Compound, Space group, Case, Method, Calculated VBM–CBM gap [eV], experiment
α-hexaboron monoxide, -, -, PBE+D3, 2.0, -
griceite (lithium fluoride), -, +2% uniaxial strain parallel to [001], PBE, 8.7, unstrained LiF (Fm-3m): band gap = 14.4 eV
CaPb3, Pm-3m, -, LDA, 0.0, "band gap = 0 eV (L1_2, a metal, no gap)"
Ba2MgWSe6, Fm-3m, -, HSE06, 0.0, -
ceria (CeO2), Fm-3m, -, WC+SOC, 1.8, band gap = 3.2 eV (cubic)
fluorite-type barium dichloride, -, under an applied pressure of 6 GPa, HSE06, 7.0, -
GaBP2, R3m, ε_biax = +2% in the (0001) plane, PBE0@PBE, 2.0, -
antifluorite Na2Se, Fm-3m, +2% biaxial strain in the (110) plane, HSE06@PBE, 2.8, -
2H-CuYO2, -, -, r2SCAN, 3.0, CuYO2 (phase not stated): optical gap = 3.5 eV
MgInAlO4, R3m, keeping the CdInAlO4 lattice, PBE+D4+U, 2.0, -
2H-silver indium oxide, -, -, PBEsol, 0.3, "AgInO2 (α, delafossite, R-3m): band gap = 1.9 eV"
lithium hexafluoroarsenate(V) (LiAsF6), R-3, -, WC, 5.6, -
α-germanium(II) telluride, R3m, "+2.4% (0001) biaxial strain, out-of-plane dimension fixed", B3PW91, 1.2, unstrained GeTe (R3m): optical gap = 0.5 eV
perovskite potassium trifluoromagnesate, -, -, r²SCAN+rVV10, 8.4, -
rock-salt BaTe, Fm-3m, -0.75% uniaxial strain along [110], HSEsol, 2.2, -
InGaAlSb3, Imm2, -, WC, 0.2, -
Cs3NaF4, Pm-3m, -, PBE, 4.3, -
delafossite CuRhO2, -, -, optB86b-vdW, 0.7, "optical gap = 1.9 eV (roughly, at an unstated temperature, by diffuse reflectance, on a powder)"
YTl, R-3m, -, WC, 0.0, -
lanthanum hexaboride (LaB6), Pm-3m, ε_biax = -2.4% in the (001) plane, PBE, 0.0, -
anatase titanium(IV) oxide, I41/amd, -, GW (G0W0 from PBE), 3.6, band gap = 3.15 eV (anatase)
Li3Sb, Fm-3m, +1% uniaxial strain along [111], GW (G0W0 from PBE), 1.3, "unstrained Li3Sb (β, Fm-3m): band gap = 1.25 eV"
face-centered cubic gold, -, -, vdW-DF2, 0.0, "band gap = 0 eV (a metal, no gap)"
BaCd, Pm-3m, -, r2SCAN, 0.0, -